{"compound": "half-Heusler TiRhBi", "method": "LDA", "V/N [Å³/atom]": 19.3}
{"compound": "InGa2AlAs4", "space_group": "No. 25", "system": "(001) in-plane biaxial strain of -0.8%", "method": "HSE06", "theoretical minimum vertical band gap [eV]": 1.293, "elastic strain energy [meV/atom]": 1.088, "direction-averaged in-plane stress σip (positive for tension) [GPa]": -0.906}
{"compound": "PtTe2", "space_group": "P-3m1", "observed": "volume 24.43 Å³/atom (diffraction)", "method": "LDA", "V/N [Å³/atom]": 23.9}
{"compound": "In3P2N", "space_group": "No. 44", "method": "r²SCAN", "V/N [Å³/atom]": 21.9}
{"compound": "Hf3SSeTe4", "space_group": "No. 156", "method": "BEEF-vdW", "V/N [Å³/atom]": 30.4}
{"compound": "RuPt", "space_group": "No. 123", "system": "in the unit cell of FePt", "method": "r²SCAN", "frequency of the lowest Γ-point optical mode (negative values denote imaginary frequencies) [cm-1]": 179.1}
{"compound": "LiCuAl2S4", "space_group": "No. 82", "method": "GGA-PBEsol", "formation energy [eV atom⁻¹]": -1.06}
{"compound": "Lu4HfZrN6", "space_group": "No. 12", "method": "GGA-PBEsol", "formation energy [eV atom⁻¹]": -1.96}
{"compound": "stannite Cu2ZnGeS4", "space_group": "No. 121", "method": "r²SCAN", "V/N [Å³/atom]": 18.5}
{"compound": "CuAu-type InMg", "observed": "volume 23.03 Å³/atom (diffraction)", "method": "GGA-PBEsol", "V/N [Å³/atom]": 22.5}
{"compound": "YZrPtPd", "space_group": "No. 216", "method": "GGA-PBEsol", "near-Fermi-level density of states (DOS, window half-width ≈ 0.2 eV) [states/eV per atom]": 0.799, "average electron speed at the Fermi level [10⁵ m/s]": 4.426}
{"compound": "antiferroelectric NaCN", "observed": "NaCN (Fm-3m): refractive index 1.452 (at 589 nm, 298 K)", "method": "HSE06+BSE", "EB of the lowest-lying direct exciton [eV]": 2.911, "lowest bright exciton energy [eV]": 4.143, "refractive index n at 589 nm with electron-hole interaction": 1.647}
{"compound": "Ti3Pt", "space_group": "No. 223", "system": "(111) in-plane biaxial strain of -2%", "method": "HSE06", "near-Fermi-level density of states (DOS, window half-width ≈ 0.2 eV) [states/eV per atom]": 0.817, "elastic strain energy [meV/atom]": 9.020, "direction-averaged in-plane stress σip (positive for tension) [GPa]": -4.908}
{"compound": "Mg5HgO6", "space_group": "No. 123", "method": "WC", "near-Fermi-level density of states (DOS, window half-width ≈ 0.4 eV) [states/eV per atom]": 0.033}
{"compound": "BaZn2", "space_group": "No. 191", "method": "r2SCAN+SOC", "V/N [Å³/atom]": 28.1}
{"compound": "RbAlO2", "space_group": "No. 122", "observed": "RbAlO2 (Fd-3m): volume 15.47 Å³/atom (diffraction)", "method": "r²SCAN", "V/N [Å³/atom]": 15.5}
{"compound": "PbCdSn2Se4", "space_group": "P2/m", "system": "+1.5% uniaxial strain along [100]", "method": "r2SCAN+SOC", "elastic strain energy [meV/atom]": 0.993, "applied uniaxial stress (σ > 0 for tension) [GPa]": 0.795}
{"compound": "Cs2PdSe2", "space_group": "No. 71", "method": "mBEEF", "electron effective mass [m0]": 1.04}
{"compound": "BaCaCuAg", "space_group": "No. 38", "method": "r2SCAN+SOC", "V/N [Å³/atom]": 29.9}
{"compound": "Mg3Zn2O5", "space_group": "No. 166", "method": "revTPSS", "remark": "doubtful: it includes the strain energy of another functional's geometry", "formation energy [eV atom⁻¹]": -2.21}
{"compound": "MnRu4Ga3", "space_group": "R-3m", "method": "GGA-PBEsol", "remark": "not the ground state", "net spin moment [Bohr magnetons per atom]": 0.28}
{"compound": "Ba2SrZn", "space_group": "P4/mmm", "method": "GGA-PBEsol", "ΘD (elastic) [K]": 147.6}
{"compound": "InGa2P3", "space_group": "No. 119", "system": "external pressure of 8 GPa", "method": "PET-MAD-S 1.6 (machine-learned potential)", "frequency of the lowest Γ-point optical mode (negative values denote imaginary frequencies) [cm-1]": 67.97, "lattice thermal conductivity at 300 K, averaged over x, y and z [W/(m K)]": 47.87, "lattice contribution to the thermal conductivity normal to the c axis at 300 K [W/(m K)]": 55.25, "mean phonon thermal conductivity κph at 300 K, excluding phonon-isotope scattering [W/(m K)]": 50.19}
{"compound": "2H-NbSe2", "system": "(0001) in-plane biaxial strain of +4.5%", "method": "HSE06+D3(BJ)", "remark": "without LO-TO splitting", "highest optical phonon frequency at Γ [cm-1]": 286}